Calculations on the Ti-Ag compound Ti₂Ag [I4/mmm, #139] with r2SCAN+D4 yield a lattice constant a of 2.928 Å and a lattice constant c of 11.863 Å. As measured, it has a = 2.96, c = 11.85 Å (MoSi2 type (C11b), converted to the accepted unit cell).

With revPBE, we obtain for the barium indium selenide Ba₂In₂Se₅ [Pbca, #61] a lattice constant a of 12.666 Å, a lattice constant b of 14.090 Å and a lattice constant c of 13.610 Å. When it is measured, a = 12.225, b = 13.657, c = 13.182 Å (diffraction, on the paper's own axes).

With HSE06, we obtain for the manganese boride Mn₃B₄ [Immm, #71] a lattice constant a of 3.006 Å, a lattice constant b of 3.224 Å and a lattice constant c of 12.959 Å. Experiment gives it a = 2.96, b = 3.032, c = 12.86 Å (diffraction, on the paper's own axes).

Calculations on hexagonal GaN with r2SCAN yield a lattice constant a of 3.188 Å and a lattice constant c of 5.192 Å. As measured, it has a = 3.189, c = 5.186 Å (wurtzite, 298 K).

With LDA, we obtain for orthorhombic ZnGeN2 [Pna21] a lattice constant a of 5.395 Å, a lattice constant b of 6.340 Å and a lattice constant c of 5.139 Å. Experimentally, it has a = 5.467, b = 6.446, c = 5.191 Å (powder XRD, on the paper's own axes).

With r2SCANh, we obtain for CdK₃B₅O₁₀ [P2₁/c, #14] a lattice constant a of 7.550 Å, a lattice constant b of 18.803 Å, a lattice constant c of 8.348 Å and a cell angle β of 120.74 degrees.

Calculations on the neodymium telluride NdTe₂ [P4/nmm, #129] with PBE0 yield a lattice constant a of 4.481 Å and a lattice constant c of 9.136 Å. In the lab, it shows a = 4.377, c = 9.06 Å (Cu2Sb type).

Calculations on gamma-InSe [R3m, #160] with AM05 (remark: it relaxed far from the starting structure) yield a lattice constant a of 4.021 Å and a lattice constant c of 39.522 Å. In the lab, it shows a = 4.005, c = 24.96 Å (rhombohedral, X-ray diffraction).

Calculations on α-W₂YbKO₈ with r2SCAN yield a lattice constant a of 10.636 Å, a lattice constant b of 10.266 Å, a lattice constant c of 7.495 Å and a cell angle β of 130.81 degrees.

Calculations on BiPS₄ [Ibca, #73] with BEEF-vdW yield a lattice constant a of 11.476 Å, a lattice constant b of 10.809 Å and a lattice constant c of 20.208 Å. In experiments on it, a = 10.601, b = 11.112, c = 19.661 Å (diffraction, on the paper's own axes).

With optB86b-vdW, we obtain for Pr₂Te₄O₁₁ [C2/c, #15] a lattice constant a of 12.729 Å, a lattice constant b of 5.246 Å, a lattice constant c of 16.358 Å and a cell angle β of 106.36 degrees.

Calculations on Zn2SiO4 [R-3] with optB86b-vdW yield a lattice constant a of 14.017 Å and a lattice constant c of 9.345 Å. Experimentally, it has a = 13.96, c = 9.34 Å (willemite).

Calculations on the beryllium aluminum oxide BeAl₆O₁₀ [P2₁/c, #14] with optB88-vdW yield a lattice constant a of 8.985 Å, a lattice constant b of 13.922 Å, a lattice constant c of 9.620 Å and a cell angle β of 90.02 degrees.

Calculations on hexagonal VSi₂ with BEEF-vdW yield a lattice constant a of 4.553 Å and a lattice constant c of 6.358 Å. Measurements on it find a = 4.571 Å (hexagonal).

Calculations on the uranium silicide USi₃ [Pm3̄m, #221] with r2SCAN+rVV10 yield a lattice constant a of 4.015 Å. When USi3 (Pm-3m) is measured, a = 4.03 Å (cubic, X-ray diffraction).

With r2SCANh, we obtain for the Th-Rh compound Th₇Rh₃ [P6₃mc, #186] a lattice constant a of 9.962 Å and a lattice constant c of 6.324 Å. When Th7Rh3 (P63mc) is measured, a = 10.028, c = 6.293 Å (diffraction).